Simulation summary

We ran PBE+U on NaFeTi2F11 (sodium iron titanium fluoride) in C2/m and found that its highest spin moment of any atom is 3.790 Bohr magnetons.
When AgCuCr3O7 in Fmmm is calculated with r2SCAN, the highest spin moment of any atom is 2.480 Bohr magnetons.
In experiments on Gd2Sn2O7 (Fd-3m), the ordered moment is 6 μB (pyrochlore, for Gd, 0.1 K, powder neutron diffraction). When Gd2Sn2O7 (gadolinium tin oxide) in Fd-3m is calculated with PBE+U, the highest spin moment of any atom is 6.840 Bohr magnetons.
We ran PBEsol on HfVS4 (hafnium vanadium sulfide) in Pc and found that its highest spin moment of any atom is 1.085 Bohr magnetons.
We ran LDA on VFeP2S6 in C2 and found that its highest spin moment of any atom is 2.857 Bohr magnetons.
We ran PBE on CdCo3O4 (cadmium cobalt oxide) in P3m1 and found that its highest spin moment of any atom is 2.543 Bohr magnetons.
We ran PBE on HfCr2P12 (hafnium chromium phosphide) in C2/c and found that its highest spin moment of any atom is 1.130 Bohr magnetons.
We ran HSE06 on Nb2WVO8 (niobium tungsten vanadium oxide) in C2/m (+1.6% (100) biaxial strain) (remark: not the ground state) and found that its highest spin moment of any atom is 1.633 Bohr magnetons.
When Li2MnP2O7 in C2/c is calculated with PBE+U, the highest spin moment of any atom is 4.620 Bohr magnetons.
In experiments on CrSBr (orthorhombic FeOCl-type, Pmmn), the ordered moment is 3.09 μB (for Cr, 1.8 K, neutron powder diffraction). We ran rev-vdW-DF2 on CrSBr in Pmmn (FM spin arrangement) and found that its highest spin moment of any atom is 2.885 Bohr magnetons.
We ran HSEsol on a sheet of NdLaI4 and found that its highest spin moment of any atom is 3.481 Bohr magnetons.
When Y2Ni2O5 in Pbam is calculated with r2SCAN, the highest spin moment of any atom is 1.580 Bohr magnetons.
When CsCl-type CoSi in Pm-3m is calculated with HSEsol, the highest spin moment of any atom is 1.014 Bohr magnetons.
When the Be-Zr-Ni compound Be15Zr6Ni8 in Fm-3m is calculated with PBE, the highest spin moment of any atom is 0.000 Bohr magnetons.
When CoFe2VO6 (cobalt iron vanadium oxide) in P-1 is calculated with PBE+U, the highest spin moment of any atom is 4.240 Bohr magnetons.
When Cr5Tl7O12 in C2/m is calculated with r2SCAN, the highest spin moment of any atom is 2.950 Bohr magnetons.
When AgTi2MnF10 in Fddd is calculated with r2SCAN, the highest spin moment of any atom is 4.620 Bohr magnetons.
Experimentally, Fe2SiO4 (Pnma) has an ordered moment of 4 μB (for Fe, 4.2 K, Fe II site). We ran LDA on Fe2SiO4 in Fmm2 and found that its highest spin moment of any atom is 3.255 Bohr magnetons.
In experiments on BiFeO3 (R3c), the ordered moment is 3.8 μB (for Fe, approximate). When BiFeO3 in R3m is calculated with PBEsol, the highest spin moment of any atom is 3.678 Bohr magnetons.
We ran WC on Li4Fe3NiO8 in R-3m and found that its highest spin moment of any atom is 1.277 Bohr magnetons.
We ran r2SCAN on AgCuCo2F6 (silver copper cobalt fluoride) in P21/m and found that its highest spin moment of any atom is 2.740 Bohr magnetons.
Experiment gives MnI2 (trigonal, P-3m1) at ambient pressure an ordered moment of 4.6 μB (for Mn, 1.3 K). When CdI2-type MnI2 (P = 2 GPa) is calculated with rev-vdW-DF2 (remark: not the ground state), the highest spin moment of any atom is 4.313 Bohr magnetons.
When LiCoMnF6 (lithium cobalt manganese fluoride) in P321 is calculated with PBE+U, the highest spin moment of any atom is 3.830 Bohr magnetons.
When CsFeNb2O7 (cesium iron niobium oxide) in Pmc21 is calculated with PBE+U, the highest spin moment of any atom is 4.250 Bohr magnetons.
We ran PBE+U on Ba4SrCr5O14 (barium strontium chromium oxide) in P-3m1 and found that its highest spin moment of any atom is 2.870 Bohr magnetons.
When Mn3Ge (P63/mmc) is measured, the ordered moment is 2.2 μB (for Mn, give or take 0.1, at 10 K, by polarised neutron diffraction, on a single crystal). When Mn3Ge in P63/mmc is calculated with PBE, the highest spin moment of any atom is 1.582 Bohr magnetons.
When Hf2Ni3Ge (hafnium nickel germanide) in P63/mmc is calculated with PBE, the highest spin moment of any atom is 0.000 Bohr magnetons.
When the Zr-Co-Ni-Ga compound Zr6Co8Ni8Ga7 in Fm-3m is calculated with PBE, the highest spin moment of any atom is 0.000 Bohr magnetons.
When Ba2ZrMoO6 (barium zirconium molybdenum oxide) in Fm-3m (-3.6% [111] uniaxial strain) is calculated with LDA (remark: doubtful), the highest spin moment of any atom is 0.001 Bohr magnetons.
When the Y-Mn-Fe compound Y5Mn2Fe8 in I41/a is calculated with PBE, the highest spin moment of any atom is 1.880 Bohr magnetons.
When TlMnF3 (Pm-3m) is measured, the ordered moment is 4.9 μB (for Mn, neutron powder diffraction). When TlMnF3 (thallium manganese fluoride) in Pm-3m is calculated with r2SCAN, the highest spin moment of any atom is 4.577 Bohr magnetons.
When MnCl2 in C2/m (+1.5% shear strain between [010] and [100]) is calculated with rev-vdW-DF2, the highest spin moment of any atom is 4.401 Bohr magnetons, the strain-induced change in total energy is 0.302 meV atom⁻¹ and the shearing stress is 0.288 GPa.